formula & space group & case & functional & remark & result & measured \\
\hline
BaSi$_{2}$ (barium disilicide) & P6$_{3}$mc & - & SOGGA & - & ΔE$_{f}$ -0.37 eV per atom & BaSi2 (Pnma): formation enthalpy -140 kJ/mol (powder, Knudsen effusion vapour pressures) \\
CoSn$_{2}$I$_{6}$ & C2/m & - & DFT-r2SCAN & - & net spin moment 0.33 μ_B/atom & - \\
CaNi$_{4}$AsP$_{2}$ & P4/mmm & - & PET-OMat-S (machine-learned potential) & - & B$_{0}$ 125 GPa & - \\
AlGa3Se6 & Cm & - & DFT-PBEsol & - & B$_{0}$ 25 GPa & - \\
ordered Co$_{3}$Si$_{0.5}$Ge$_{0.5}$ & Fm-3m & - & DFT-PBEsol & - & D(E) averaged from about 0.4 eV below to about 0.4 eV above E$_{F}$ 1.528 states/eV per atom; spin polarization ratio near the Fermi energy -31.09 %; G$_{H}$ 122.5 GPa; Hill-averaged Young's modulus 315.8 GPa; frequency of the highest optical mode at Γ in the computed cell 339.0 cm-1; maximum local spin moment 0.449 μB & - \\
Ba2LaRuO6 & R-3 & +2% uniaxial strain along [11-20] & HISS & not the ground state & net spin moment 0.30 μ_B/atom & - \\
Mo$_{3}$Ag & P2/m & - & HSE12s & - & calculated band-gap energy 0.00 eV & - \\
IF$_{5}$ (iodine pentafluoride) & Cmc2$_{1}$ & - & GW (G0W0@r2SCAN) & - & calculated lowest direct bandgap 8.651 eV & - \\